Compound; Space group; Functional; E_form [eV atom⁻¹]; lab value
GdAg3; I4/mmm, #139; r2SCAN; -0.16; -
MnO(OH); Cmc21; r2SCAN+U+rVV10; -1.65; MnO(OH) (monoclinic, P21/c): formation enthalpy -577 kJ/mol (298 K)
CoAlO3; C2/m; r2SCAN+U; -2.22; -
Li7Rh; P21/m, #11; r2SCAN; -0.02; -
LaReO2N2; C2/c; HSE06; -1.54; -
Li2CuO2(O2); P2/m; PBE; -1.00; -
Mg2CdBi2; R3m; r2SCAN; -0.14; -
Ba2RhIrN2; P-3m1, #164; r2SCAN+rVV10; -0.63; -
HfTi2N3Cl3; Pmmn, #59; r2SCAN; -1.90; -
V4O3(PO4)2; P-1, #2; r2SCAN; -2.59; -
V2O2F; C2/c, #15; r2SCAN; -2.67; -
ZrMn2Si2; I4/mmm, #139; PBE; -0.61; -
FeV2Se4; I41md, #109; r2SCAN+rVV10; -0.77; -
Li4TiO4; P-421c; r2SCAN; -2.50; -
Ba2AsI2; C2/m, #12; r2SCAN+rVV10; -1.76; -
lautite (CuAsS); Pnma, #62; HSEsol; -0.28; formation enthalpy -64.3 kJ/mol (at 298 K, by electromotive force measurements)